We ran r²SCANh on NdTiNbO6 (P3) (remark: 4f levels left out) and found that its calculated minimum direct band gap is 4.93 eV and its calculated Eg^SOC is 4.92 eV.
When Pb4La4Ti7O24 (R3) is calculated with r²SCANh, the calculated minimum direct band gap is 3.46 eV and the volumetric mass density is 7.10 g/cm^3.
We ran HSE06 on Cs6MgTl6Sn6 (R-3) and found that its calculated minimum direct band gap is 1.12 eV and its calculated Eg^SOC is 0.94 eV.
When LiBa3Ru2O9 (Cmcm) is calculated with HSE06, the calculated minimum direct band gap is 0.70 eV.
When silver diphosphide (AgP2) (P21/c) is calculated with HSE06, the calculated minimum direct band gap is 1.34 eV.
We ran HSE06 on HfWRe2N6 (Amm2) and found that its calculated minimum direct band gap is 0.45 eV.
We ran HSE06 on Ag3Sn2Si3P6 (I-43m) and found that its calculated minimum direct band gap is 0.51 eV.
When HfAs2S2 (R-3m) is calculated with HSE06, the calculated minimum direct band gap is 1.21 eV.
We ran r2SCAN on Si2(CN2)N2 (Cmc21) and found that its calculated minimum direct band gap is 4.83 eV.
When magnesium gallium selenide (MgGa2Se4) (R-3m) is calculated with HSE06, the calculated minimum direct band gap is 1.26 eV. As measured, MgGa2Se4 (R-3m) has a band gap of 2.2 eV (290 K, optical absorption).
When Ag2BeSiSe4 (Pmn21) is calculated with HSE06, the calculated minimum direct band gap is 1.85 eV.
When Na6LaSb3 (R-3m) is calculated with HSE06, the calculated minimum direct band gap is 1.52 eV, the volumetric mass density is 3.92 g/cm^3 and the energy relative to competing phases is 48 meV/atom.
We ran HSE06 on ScSbSe3 (Pnma) and found that its calculated minimum direct band gap is 1.77 eV, its calculated Eg^SOC is 1.66 eV, its volumetric mass density is 4.92 g/cm^3 and its energy relative to competing phases is -2 meV/atom.
We ran r²SCANh on VO (P63/mmc) and found that its calculated minimum direct band gap is 3.17 eV, its volumetric mass density is 5.67 g/cm^3 and its energy relative to competing phases is 29 meV/atom. Experimentally, VO (rock-salt, Fm-3m) has a density of 5.758 g/cm³ (287 K).
We ran HSE06 on rubidium peroxide (Rb2O2) (Immm) and found that its calculated minimum direct band gap is 3.48 eV and its calculated Eg^SOC is 3.40 eV.
We ran HSE06 on In6MoO12 (R3) and found that its calculated minimum direct band gap is 3.34 eV.
We ran HSE06 on GaAl3P4 (P3m1) and found that its calculated minimum direct band gap is 2.74 eV, its calculated Eg^SOC is 2.41 eV, its volumetric mass density is 2.78 g/cm^3 and its energy relative to competing phases is 7 meV/atom.
When nitrogen trifluoride (NF3) (Fd-3) is calculated with HSE06, the calculated minimum direct band gap is 9.44 eV.
When Sn3WO6 (P21/m) is calculated with HSE06, the calculated minimum direct band gap is 3.39 eV, the volumetric mass density is 5.81 g/cm^3 and the energy relative to competing phases is 62 meV/atom.
When Sr3MgGe2O8 (C2/c) is calculated with r2SCAN, the calculated minimum direct band gap is 4.62 eV.
When ZnBeS2 (I-42d) is calculated with HSE06, the calculated minimum direct band gap is 4.14 eV, the volumetric mass density is 3.41 g/cm^3 and the energy relative to competing phases is 18 meV/atom.
We ran r²SCAN+U on GaV2O4F (C2/m) and found that its calculated minimum direct band gap is 1.33 eV.
We ran r²SCANh on pyrochlore cadmium pyroniobate and found that its calculated minimum direct band gap is 3.85 eV and its volumetric mass density is 6.24 g/cm^3. As measured, it has a density of 6.28 g/cm³ (cubic, 298 K).
When Ba3PbSe4 (Pm-3m) is calculated with HSE06, the calculated minimum direct band gap is 2.09 eV.